{"formula": "NbMoSe₄", "sg": "P-6m2", "case": "(0001) biaxial strain, ε∥ = +1.5%, ε⊥ = 0", "xc": "rev-vdW-DF2", "DOS within ~0.2 eV of EF [states/eV per atom]": 0.486, "elastic strain energy [meV/atom]": 5.352, "direction-averaged in-plane stress σip (positive for tension) [GPa]": 2.857}
{"formula": "BaMg₂Bi₂", "sg": "P-3m1", "xc": "LDA", "heat of formation [eV per atom]": -0.70}
{"formula": "CsO", "sg": "Immm", "case": "ε = +3% along [001], all other strain components zero", "xc": "PBEsol", "static dielectric constant": 8.0}
{"formula": "Ta3NbO10", "sg": "Pm", "xc": "PBE", "calculated direct gap Eg,dir [eV]": 2.539}
{"formula": "AsTe", "sg": "Fm-3m", "case": "+1% biaxial strain in the (111) plane, other dimensions held", "xc": "PBE", "remark": "doubtful", "DOS within ~0.2 eV of EF [states/eV per atom]": 0.589, "average Fermi velocity [10⁵ m/s]": 14.07}
{"formula": "TaSiAs", "sg": "P4/nmm", "xc": "r²SCAN", "atomic volume [Å3/atom]": 16.1, "experimental value": "volume 16.03 Å³/atom (diffraction)"}
{"formula": "HfMoO4", "sg": "P21/c", "xc": "PBE", "DOS within ~0.4 eV of EF [states/eV per atom]": 0.278, "spin polarization around the Fermi energy [%]": 76.67, "maximum local spin moment [μB]": 1.058}
{"formula": "Ag₂Co₃F₈", "sg": "R-3m", "xc": "PBEsol", "magnetization M [μB/atom]": 0.69}